{"formula": "Fe3PdNi2", "sg": "C2/m", "case": "+2% biaxial strain in the (001) plane, other dimensions held", "xc": "EAM (force field)", "ΔE vs. the undeformed cell [meV atom⁻¹]": 9.726, "average in-plane stress (tensile positive) [GPa]": 6.141}
{"formula": "HfSnSiGeO8", "sg": "Imm2", "xc": "DFT-PBE", "average electron effective mass [m_e]": 0.30}
{"formula": "InSc2AlO6", "sg": "R3", "case": "+0.5% biaxial strain in the (0001) plane", "xc": "hybrid DFT (HSE06)", "remark": "doubtful: it includes the strain energy of another functional's geometry", "ΔE vs. the undeformed cell [meV atom⁻¹]": -2.450}
{"formula": "Co16GeP5", "sg": "P-1", "xc": "DFT-PBE", "magnetic moment [μB/atom]": 0.6}
{"formula": "AgOsCa2O6", "sg": "Fm-3m", "xc": "WC", "magnetic moment [μB/atom]": 0.1}
{"formula": "Ti", "sg": "Fm-3m", "xc": "DFT (LDA)", "mean atomic volume [Å³/atom]": 16, "expt.": "Ti (P63/mmc): volume = 17.66 Å³/atom (diffraction)"}
{"formula": "MgI2O6", "sg": "P2_1", "case": "+6.75% shear strain between [010] and [001]", "xc": "PBEsol+D3(BJ)", "theoretical energy band gap [eV]": 3.3}
{"formula": "Pb3HfSn2O9", "sg": "Cmmm", "case": "at 6 GPa", "xc": "DFT-PBEsol", "direction-averaged hole mass mh (harmonic mean) [m_e]": 0.542}
{"formula": "Sb2AlP2As", "sg": "P3m1", "case": "on the lattice of In2AlP2As", "xc": "LAK", "electronic DOS in a window of about ±0.2 eV centered on the Fermi energy [states/eV per atom]": 0.297}
{"formula": "ordered Ge0.5Si0.5O2", "sg": "I-4", "case": "-3% biaxial strain in the (001) plane", "xc": "rigid-ion Morse (force field)", "mean atomic volume [Å³/atom]": 18}
{"formula": "cubic K3Bi", "sg": "Fm-3m", "xc": "GW (G₀W₀@PBE)", "theoretical direct gap Eg,dir [eV]": 0.770}
{"formula": "Mg2TiSiO6", "sg": "R3", "case": "+2% uniaxial strain along [0001]", "xc": "DFT-PBE", "theoretical energy band gap [eV]": 3.4}